Simulation summary

tetragonal CrFe2Ni9 (space group P4/mmm) by MACE-MPA-0 (machine-learned potential) → elastic stiffness c44 132.6 GPa, Poisson's ratio (Hill) 0.280, polycrystalline longitudinal elastic wave velocity v_l 6.377 km s⁻¹, shear sound speed (polycrystalline) 3.524 km s⁻¹, elastic-constant Debye temperature T_D 522.4 K
montroydite (mercuric oxide), -2.4% uniaxial deformation along [010], cell otherwise fixed by optB88-vdW → average electron effective mass 1.22 m_e
Nb2TaAl (space group P4/mmm) by LDA (remark: doubtful: it includes the strain energy of another functional's geometry) → heat of formation -0.14 eV/atom
monoclinic Zr2NiS4 (space group Cm), under uniaxial strain of -3% in the [010] direction by BEEF-vdW → ΔE vs. the undeformed cell 7.993 meV atom⁻¹, longitudinal stress in uniaxial tension (+) or compression (−) -4.288 GPa
monoclinic C4H4N8O2 (space group P2_1/c) by r2SCAN → average electron effective mass 5.29 m_e
rhombohedral Ga3AlAs3Sb (space group R3m), -2.4% equibiaxial strain in (0001) by r2SCAN → mean atomic volume 23.4 A^3/atom
Sr3PbTi2O9 (space group P-3m1), on the lattice of Sr3PbSn2O9 by r2SCAN → mean nearest-neighbor separation 2.165 Å, average distance from the Ti site to its 6 nearest neighbors 2.005 Å
rhombohedral sodium yttrium oxide (NaYO2) (space group R-3m) by r2SCAN → mean atomic volume 13.7 A^3/atom; vs experiment: NaYO2 (C2/c): volume = 13.62 Å³/atom (diffraction)
cubic barium plutonate (BaPuO3) (space group Pm-3m) by HSE06 → maximum spin magnetic moment on a single atom 3.555 Bohr magnetons
rhombohedral aluminum carbide, strained +1.12% in shear between [0001] and [11-20] by LDA (remark: doubtful) → average electron effective mass 0.35 m_e
rhombohedral GeCl3 (space group R-3), at a pressure of 2 GPa by r²SCAN+D3(BJ) → optical transition energy (median) 9.119 eV
tetragonal Mg2Hg2ZnSe5 (space group I-4m2) by r2SCAN → mean atomic volume 26.8 A^3/atom
monoclinic AmCl2 (space group P2_1/c) by PBEsol → B_0 23 GPa
ZrTaTi2V2Ru2 (space group P-4m2) by PBEsol → theoretical energy band gap 0.00 eV
rhombohedral C3H12AlN (space group R3m), at a pressure of 2 GPa by r²SCAN+D3(BJ) (remark: doubtful) → hole eff. mass (directional harmonic avg.) 2.916 m_e
tetragonal TiNbSe (space group P4/nmm) by HSE06+D3(BJ) (remark: doubtful: it includes the strain energy of another functional's geometry) → heat of formation -0.87 eV/atom